formula, space group, system, functional, remark, result, observed
Zn5Au5Nd2, Pmmm, (013) face, "BEEF-vdW, on RPBE's structures", -, ΔE_OH* (BEEF-vdW) -2.04 eV; Cl adsorption energy (BEEF-vdW) -2.62 eV; BEEF-vdW adsorption energy of Cl relative to that of OH -0.59 eV, -
AlCdAsTe, R3m, -, r²SCAN, -, mean atomic volume 28.2 Å^3/atom, -
TaVMo2B4, Cm, -, r²SCAN, -, mean atomic volume 10.2 Å^3/atom, -
SnAlCuS4, Imma, -, HSE06, -, computed minimum vertical gap between the valence and conduction bands 1.53 eV, -
LiInGe2O6, C2/c, -, HSE06, -, computed minimum vertical gap between the valence and conduction bands 4.64 eV; computed E_gap with SO coupling 4.43 eV, -
CrBrCl2, C2/m, -, r2SCAN+rVV10, -, mean atomic volume 23.6 Å^3/atom, -
Ta2Mg3O8, R-3m, start: r²SCAN, G0W0@r2SCAN, -, lowest direct E_g^QP (G0W0 from r2SCAN) 6.98 eV; lowest direct bandgap relative to the fundamental bandgap (one-shot GW from r2SCAN) 0.08 eV, -
ThCaBr6, Pmma, -, "a hybrid's calculation of manganese's light (HSE06 ΔSCF on r2SCAN+U's structure, scaled to measurement)", -, Mn²⁺ emission energy 1.868 eV, -
VZrP, Pnma, -, r²SCAN, -, computed E_g 0.00 eV, -
InGa7Sb8, F-43m, interstitial Li, r2SCAN+rVV10, -, Li binding energy (one added atom) 0.09 eV; insertion voltage for a single Li atom 0.09 V; relaxation volume of one Li interstitial 21.2 Å^3; difference in total cell magnetic moment (with minus without one interstitial Li atom) 0.00 Bohr magnetons, -
ZnNi3, Pm-3m, -, r2SCAN+rVV10, -, theoretical density 9.20 g/cc; formation energy with respect to competing phases 22 meV/atom; atomization energy per atom 4.21 eV per atom; N(E_F) 0.62 per eV per atom, -
Y2Sc4O9, P-3c1, -, an optimally tuned hybrid (PBE-based), -, tuned amount of Fock exchange in the short range 27.1 %; spread Ω of the Wannier function used in the optimal tuning 1.14 Å², -
y-Y2Si2O7, -, -, r²SCAN, -, mean atomic volume 12.8 Å^3/atom, volume = 12.79 Å³/atom (diffraction)
delafossite AlCuO2, R-3m, point defect Ni(i), "the study of a defect (r2SCAN, against HSE06's band edges)", -, "defect formation energy at mid-gap under the most favorable growth conditions 4.75 eV; formation energy of the interstitial with the Fermi level at midgap, referenced to the pure element 4.09 eV", -
Ag5Al, C2/m, -, r²SCAN, -, G 27 GPa; tensile modulus 74 GPa, -
WBa3N4, Pbca, -, r2SCAN+rVV10, -, magnetic moment 0.00 μB per atom, -
GaIn7Sb8, F-43m, -, HSE06+D3, -, mean atomic volume 32.6 Å^3/atom, -
beta-Ga2O3, -, NM calculation, r2SCAN+U, -, E_form -2.18 eV per atom, "Ga2O3 (β, C2/m): formation enthalpy = -260.3 kcal/mol (298 K)"
CaPtSi, P213, neutral Pt vacancy, r²SCAN, -, M_tot(with vacancy) − M_tot(pristine) 0.00 Bohr magnetons, -
Zn2SrO3, Pmn21, point defect Mn(Zn), "the study of a defect (r2SCAN, against HSE06's band edges)", -, defect formation energy at mid-gap under the most favorable growth conditions 0.14 eV, -
cobalt blue (Al2CoO4), -, (100) face, r2SCAN+U, with the H2O split, H2O adsorption energy at a metal or metalloid cation site -1.23 eV; ΔΔE_ads(H2O − NH3) at a metal/metalloid ion site 0.15 eV, -
Zn3HgSe4, Pmn21, (100) face, r²SCAN, -, surface formation energy 0.30 J/m^2, -
Li2ZnGeO4, Pc, -, r²SCAN, -, computed E_g 3.79 eV, -
ZnMg2S3, Cmc21, -, r²SCAN, -, mean atomic volume 21.6 Å^3/atom, -